HfRh3 in Pm-3m; MACE-MPA-0 (machine-learned potential); E_form -0.8 eV per atom
CuGaSSe in Cc, -1.2% biaxial strain in the (100) plane; RPBE; conduction-band effective mass 0.09 m₀
h-BN in P6₃/mmc, No. 194, uniaxial strain ∥ [1-100]: +2%, transverse dimensions constant; LDA; theoretical smallest direct gap 3.315 eV; vs experiment: BN (hexagonal (layered), P63/mmc): smallest direct gap 6.42 eV (film, 300 K, photocurrent excitation spectroscopy)
PbSn₃O₈ in Cmmm, No. 65; MACE-MPA-0 (machine-learned potential); lowest zone-center optical phonon frequency (negative if imaginary) 84.75 cm-1
MnBO₃ in C2/c, No. 15; PBE+U; net spin moment 0.8 μ_B/atom
Na₂H₂NI in Pm, No. 6; PBEsol; density of states N(E) averaged over approximately E_F ± 0.2 eV 0.114 states/eV per atom
KLi₂AuO₂ in P1, No. 1; PBE+D3 (remark: doubtful: it includes the strain energy of another functional's geometry); E_form -1.2 eV per atom
CsK in Pm-3m, No. 221, -2% equibiaxial strain in (001); r2SCAN; theoretical electronic band gap 0.0 eV
VMoC₂ in P4/mmm, No. 123; PBE (remark: without LO-TO splitting); highest-frequency Γ mode without LO–TO splitting 596 cm-1
BiGaH₆ in Fm-3m, No. 225, lattice parameters set to BiAlH₆ values; PBEsol; density of states N(E) averaged over approximately E_F ± 0.2 eV 0.112 states/eV per atom
anatase TiO₂, at 10 GPa; PET-MAD-S 1.6 (machine-learned potential); enthalpy relative to the P21/c phase 56.60 meV/atom
Ir₂NiCu₃ in P-3m1, No. 164; revTPSS; density of states N(E) averaged over approximately E_F ± 0.2 eV 0.911 states/eV per atom; spin polarization near the Fermi level -16.26 %; highest spin moment of any atom 0.699 μB
BaSrZr2O6 in Cmmm; SevenNet-0 (machine-learned potential); energy relative to the Amm2 phase -4.70 meV/atom
SnPbSi2P2As2 in Cm, on the lattice of SnPbGe2P2As2; PBE; theoretical electronic band gap 0.0 eV
NbMo₃S₇Se in Pm, No. 6, +3% (001) biaxial strain, out-of-plane dimension fixed; rev-vdW-DF2; theoretical electronic band gap 0.0 eV
HfGeTi2O8 in Pmm2, -2% biaxial strain in the (001) plane; r2SCAN+rVV10; strain energy 11.31 meV/atom; ⟨σ_∥⟩ (tension positive) -8.189 GPa
WN in P6₃mc, No. 186; SCAN (remark: doubtful: it includes the strain energy of another functional's geometry); E_form 0.0 eV per atom; vs experiment: WN (δ, WC-type, P-6m2): formation enthalpy -24.5 kJ/mol, or -0.127 eV/atom (298 K)
Mg₂Cd₂SeTe₃ in Cm, No. 8, +1.6% uniaxial strain parallel to [001]; PBEsol; mean atomic volume 32 Å3/atom
TiGeO₄ in P2₁/c, No. 14; PET-MAD-S 1.6+D3(BJ) (machine-learned potential); mean atomic volume 10 Å3/atom
Hf₃Zr₂TiN₆ in Cm, No. 8, uniaxial strain ∥ [100]: +1%, transverse dimensions constant; MACE-MPA-0 (machine-learned potential); strain energy 1.610 meV/atom; longitudinal stress in uniaxial tension (+) or compression (−) 4.366 GPa
Cs₅Cl₃Br₂ in Cmmm, No. 65; vdW-DF-cx (remark: without LO-TO splitting); highest-frequency Γ mode without LO–TO splitting 146 cm-1
MgCdHgSe₃ in P3m1, No. 156; r2SCAN+rVV10; Voigt–Reuss–Hill shear modulus 14.49 GPa; E_VRH 39.79 GPa; second-order elastic constant C11 77.32 GPa; second-order elastic constant C12 42.91 GPa; second-order elastic constant C13 37.33 GPa
Ca₂PbZrO₆ in Fm-3m, No. 225; HSE06@PBE; theoretical smallest direct gap 4.567 eV
TiSe in P6₃/mmc, No. 194, -1.2% equibiaxial strain in (0001); SevenNet-l3i5 (machine-learned potential); mean atomic volume 17 Å3/atom; vs experiment: unstrained TiSe (P63/mmc): volume 17.06 Å³/atom (diffraction)
Pd4SiGe3 in I4mm, -2.4% uniaxial strain along [100], other dimensions held; PBE; nearest-neighbor distance averaged over all atoms 2.547 Å; minimum first-shell distance around Pd 2.492 Å; longest Pd–neighbour distance in the first coordination sphere 3.022 Å
CaCN₂ in R-3m, No. 166, +2.4% uniaxial strain parallel to [11-20]; SCAN; conduction-band effective mass 0.59 m₀
Pb₂TiMoO₆ in Fm-3m, No. 225; PBEsol; density of states N(E) averaged over approximately E_F ± 0.2 eV 0.409 states/eV per atom
Sb₄Se₃Te₃ in C2/m, No. 12, at 6 GPa; LDA; mean atomic volume 26 Å3/atom
Co₄HfZrSi₄ in Cmmm, No. 65, -1.5% equibiaxial strain in (001); PBEsol; longest Co–neighbour distance in the first coordination sphere 2.203 Å; ε_zz (z normal to the (001) plane) 0.987 %
Ga₂AlSb₃ in P3m1, No. 156; GW (G₀W₀@LDA); theoretical electronic band gap 0.9 eV
CrGa₄ in C2/m, No. 12; PET-OMat-S (machine-learned potential) (remark: doubtful: it relaxed to a cell whose proportions differ from the given one's by over 8%); Voigt–Reuss–Hill shear modulus 29.37 GPa; E_VRH 80.56 GPa; Poisson's ratio (Voigt–Reuss–Hill average) 0.371; longitudinal wave speed c_L in a polycrystal 4.454 km s⁻¹; polycrystalline shear wave velocity 2.015 km s⁻¹; θ_D from elastic constants 273.1 K
CdSnO₃ in R32, No. 155, +3% (0001) biaxial strain, out-of-plane dimension fixed; r2SCAN; conduction-band effective mass 0.17 m₀